Calculated properties

A Ru atom occupying a Fe lattice site in tetragonal FeRh$_{2}$Pt$_{9}$ in P4/mmm (1 out of 4) was studied in DFT (r2SCAN), where its lattice constant a equals 3.910 Å, its lattice constant c equals 11.69 Å, its mean distance from the doped site to its 12 nearest neighbours equals 2.756 Å and its change in volume per atom equals 0.338 %.
Within DFT (r2SCAN), hexagonal SrCuZn in P$\bar{6}$2m is found to have a lattice constant a of 7.560 Å, a lattice constant c of 4.048 Å, a density of 5.383 g/cm³, a mean distance to the nearest neighbour of 2.857 Å and a mean distance from Cu to its 9 nearest neighbours of 2.960 Å.
Within DFT (r2SCAN), hexagonal zinc telluride in P6$_{3}$mc is found to have a lattice constant a of 4.313 Å and a lattice constant c of 7.099 Å. When ZnTe (P63mc) is measured, a = 4.31, c = 7.09 Å (wurtzite, 298 K).
trigonal Ti$_{2}$As in P31m was studied in DFT (r2SCAN), where its lattice constant a equals 6.793 Å and its lattice constant c equals 3.595 Å.
triclinic AlGa$_{3}$Te$_{2}$Se$_{2}$ in P1 was studied in HSE06+D3, where its lattice constant a equals 3.924 Å, its lattice constant b equals 6.795 Å, its lattice constant c equals 8.733 Å, its density equals 4.795 g/cm³, its mean distance to the nearest neighbour equals 2.514 Å and its mean distance from Al to its 4 nearest neighbours equals 2.579 Å.
Within DFT (r2SCAN), S substituting for O (site 3 of 4) in Fe2Bi5O12 in P-1 (1 in 24) (remark: not the ground state) is found to have a lattice constant a of 5.846 Å, a lattice constant b of 7.033 Å, a lattice constant c of 7.560 Å, a mean distance from the doped site to its 4 nearest neighbours of 2.708 Å and a change in volume per atom of 4.635 %.
Within DFT (r2SCAN), Ni substituting for Pt (next to 12 Pt) in Pt7Cu in Fm-3m (1 in 28) is found to have a lattice constant a of 7.780 Å, a mean distance from the doped site to its 12 nearest neighbours of 2.712 Å and a change in volume per atom of -0.969 %.
Within r²SCAN+D3(BJ), sulphotsumoite (Bi$_{3}$Te$_{2}$S) is found to have a lattice constant a of 4.324 Å and a lattice constant c of 23.78 Å. As measured, Bi3Te2S (P-3m1) has a = 4.316, c = 23.43 Å (X-ray diffraction).
Within DFT (r2SCAN), Sn6GaGe8C3 in Cm (close pair) is found to have a lattice constant a of 13.29 Å, a lattice constant b of 11.56 Å, a lattice constant c of 11.47 Å and a shortest distance between the two Ga atoms of 2.396 Å.
A Si atom occupying a C lattice site in rhombohedral MgTi$_{2}$C in R$\bar{3}$m (1 out of 7) was studied in DFT (r2SCAN), where its lattice constant a equals 3.149 Å, its lattice constant c equals 22.31 Å, its mean distance from the doped site to its 6 nearest neighbours equals 2.367 Å and its change in volume per atom equals 4.001 %.
Within DFT-PBEsol, Y2PtAs2 in P63mc is found to have a lattice constant a of 4.244 Å, a lattice constant c of 13.67 Å, a density of 8.142 g/cm³, a mean distance to the nearest neighbour of 2.733 Å and a shortest distance between two atoms of 2.484 Å.
A Fe atom occupying a Ru lattice site in tetragonal RuSn$_{2}$ in I4/mcm (x_Fe = 12.5%) was studied in DFT-PBEsol, where its lattice constant a equals 6.409 Å, its lattice constant c equals 5.604 Å, its mean distance from the doped site to its 10 nearest neighbours equals 2.775 Å and its change in volume per atom equals -0.239 %.